Calculated properties

* tetragonal Cu₂HgSiTe₄ [P-42m]: r²SCAN+rVV10 formation energy -0.09 eV per atom
* Lu4NH4 [R-3m]: r²SCAN+rVV10 largest atomic moment 0.06 μB, magnetisation 0.06 T, size of the spin polarisation at Fermi level 13 %
* triclinic Sb₃AsO₂S₄ [P1]: r²SCAN+D4 volume 21.9 Å³ per atom
* monoclinic LaBiOS₂ [P2₁/m]: HSE06 calculated band gap 1.24 eV [expt.: LaBiOS2 (P4/nmm): optical gap 1.0 eV (from a Tauc plot that assumes a direct transition, at an unstated temperature, by diffuse reflectance, on a powder)]
* hexagonal LaIr₃Ga₂ [P6/mmm]: r2SCAN density 13.39 g/cm³, states at Fermi level 0.62 per eV per atom
* trigonal Ca₂ScP₂F [P-3m1]: G0W0 from r²SCAN least direct gap by G0W0 from r2SCAN 1.60 eV, excess of the least direct gap over the band gap by G0W0 from r2SCAN 0.35 eV
* perovskite LaZrO₂N: r²SCAN+rVV10 volume 14.0 Å³ per atom
* orthorhombic nickel(IV) oxide [Pnnm]: r²SCAN+rVV10 net magnetic moment 0.00 μB per atom
* orthorhombic Cs₂PtHgCd [Immm]: phonons alone in PBEsol, at 300 K mean free path of electrons at 300 K 10.3 nm
* orthorhombic ThIr [Pnma]: PBEsol, at 300 K with vibrations volume at 300 K with vibrations by PBEsol 22.89 Å³ per atom
* rhombohedral NaAsP₂Se₆ [R3]: HSE06 calculated least direct gap 2.38 eV
* orthorhombic Li₂ZnGeS₄ [Pmn2₁]: r2SCAN calculated Kane energy of the transition across the least direct gap 1.40 eV
* PdInGaTe3 [P3m1]: PBEsol net magnetic moment 0.00 μB per atom
* rhombohedral YAgS₂ [R-3m]: r2SCAN electronic permittivity by r2SCAN 6.78
* NbS2Br2 [C2/m]: r²SCAN+D4 density 4.25 g/cm³, energy above competing phases -48 meV/atom
* perovskite barium zirconium trisulfide [Pnma]: r²SCAN+rVV10 density 4.34 g/cm³, energy above competing phases -32 meV/atom, cohesive energy 5.65 eV/atom
* tetragonal BaPbCl₄ [I4₁/amd]: an optimally tuned hybrid with spin-orbit coupling calculated band gap 5.72 eV
* monoclinic phosphorus(III) oxide [P2₁/m]: r²SCAN+rVV10 formation energy -1.63 eV per atom [expt.: formation enthalpy -1640.1 kJ/mol (derived using P4O10 formation enthalpy of -2983.1 kJ/mol)]
* monoclinic AgPb₂Hg₂O₆ [C2/m]: r2SCAN net magnetic moment 0.00 μB per atom
* NbS2F2 [P-1]: r²SCAN+rVV10 formation energy -2.07 eV per atom
* cubic CaLuRh₄ [F-43m]: PBEsol formation energy -0.56 eV per atom
* hexagonal Rb₂Te₂ [P-62m]: HSE06 calculated band gap 1.18 eV
* tetragonal Ag₂InAlTe₄ [I-4]: r²SCAN, of the electrons alone, at long wavelengths birefringence 0.002, refractive index 2.920
* tetragonal NdZnSbO [P4/nmm]: HSE06 (remark: 4f levels left out) calculated band gap 0.85 eV